DFT results

Formula; Symmetry; Case; Method; Remark; Result; measured
orthorhombic cesium yttrium mercury telluride CsYHgTe3; Cmcm, #63; -; r2SCAN+rVV10; without LO-TO splitting; top optical phonon 173 cm-1; -
rhombohedral lutetium aluminum fluoride LuAlF6; R-3, #148; -; r2SCAN+rVV10; -; net moment 0.00 μB/atom; -
rhombohedral indium fluoride InF3; R-3c, #167; -; DFT-r2SCAN; -; "density 4.83 g/cm³; energy above competing phases -920 meV/atom; cohesive energy 4.04 eV/atom"; density = 4.39 g/cm³ (hexagonal, 298 K), cohesive energy = 4.31 eV per atom (heats of formation)
cubic iridium platinum phosphide IrPtP; F-43m, #216; -; r2SCAN+rVV10; -; volume 14.6 Å³/atom; -
tetragonal magnesium indium telluride MgIn2Te; I4/mmm, #139; wavelength: 633, thickness: 10; PBEsol, for the best-conducting or the mean polarisation; -; energy of the lowest plasmon for the best-conducting or the mean polarisation 12.37 eV; -
monoclinic rubidium bismuth sulfide RbBiS2; C2/c, #15; -; G0W0 with spin-orbit coupling; -; computed band gap 2.55 eV; RbBiS2 (R-3m): band gap = 1.36 eV (300 K, thermal gap)
tetragonal potassium lead tantalum oxide KPb2Ta3O10; P4/mmm, #123; -; evGW0; -; computed band gap 3.84 eV; -
InSn2SbO8; C2/m; gap: HSE06, wavelength: 589, thickness: 500; r2SCAN with independent particles and HSE06's gap; -; "spread of the onset of absorption between polarisations 0.71 eV; absorption coefficient at 589 nm 0.00 per μm; limiting solar efficiency of a film 500 nm thick 1.2 %; electronic permittivity by independent particles 3.78; Abbe number 28.7"; -
orthorhombic strontium indium germanide Sr4InGe3; Pmm2, #25; -; DFT-r2SCAN; -; "lowest plasma frequency of any direction 0.56 eV; highest plasma frequency of any direction 3.05 eV; root-mean-square Fermi velocity 5.23 10⁵ m/s; resistivity times mean free path 51.9 10⁻¹⁶ Ω m²; resistivity times mean free path, along the best axis 27.2 10⁻¹⁶ Ω m²; resistivity times mean free path, along the worst axis 740.5 10⁻¹⁶ Ω m²"; -
monoclinic Ba(N3)Br; P21/m, #11; -; DFT-HSE06; -; computed least direct gap 5.22 eV; -
NaSeO2F; Cc; -; DFT-r2SCAN; -; "electronic permittivity 2.75; lowest optical vibration at Γ 82 cm⁻¹; highest vibration at Γ, with the longitudinal shift 926 cm⁻¹; mean frequency of the polar vibrations 140 cm⁻¹"; -
orthorhombic aluminum titanium oxide AlTi2O5; Cmcm, #63; -; DFT-r2SCAN; -; volume 10.8 Å³/atom; -
LiY2RuI2; P-3m1; -; r2SCAN+rVV10; -; net moment 0.00 μB/atom; -
rhombohedral RbHSO3; R3m, #160; -; DFT-r2SCAN; -; "density 3.03 g/cm³; energy above competing phases 94 meV/atom; cohesive energy 3.95 eV/atom"; -
monoclinic Cd(OH)Br; P21/c, #14; -; r2SCAN+rVV10; -; "density 4.92 g/cm³; energy above competing phases -21 meV/atom; cohesive energy 3.17 eV/atom"; -
KTlO; Pnma; -; DFT-r2SCAN; -; energy of formation -1.07 eV/atom; -
tetragonal magnesium gallium germanide MgGaGe; P4/nmm, #129; -; DFT-r2SCAN; -; volume 19.0 Å³/atom; -
monoclinic intermetallic La4Pt2Au; C2/c, #15; -; r2SCAN, from the Fermi surface; -; mean plasma frequency 2.21 eV; -
ZrBrClF; P21/m; -; rev-vdW-DF2; -; volume 25.2 Å³/atom; -
orthorhombic LiHSe; Ama2, #40; -; DFT-r2SCAN; -; "hole mass in the heaviest direction 1.77 mₑ; holes' distance to the next band at their edge 0.69 eV; electrons' least distance to the next band, among the states near their edge 0.27 eV; holes' least distance to the next band, among the states near their edge 0.59 eV"; -
rhombohedral LiSm(CO3)2; R-3, #148; -; DFT-r2SCAN; 4f levels left out; computed band gap 5.00 eV; -
tetragonal thorium iron carbide ThFe2C2; I4/mmm, #139; -; DFT-r2SCAN; -; computed band gap 0.00 eV; -
rhombohedral sodium lutetium sulfide NaLuS2; R-3m, #166; -; DFT-HSE06; -; computed band gap 3.28 eV; -
monoclinic Rb2GeS3; C2/m, #12; -; DFT-r2SCAN; -; volume 38.8 Å³/atom; -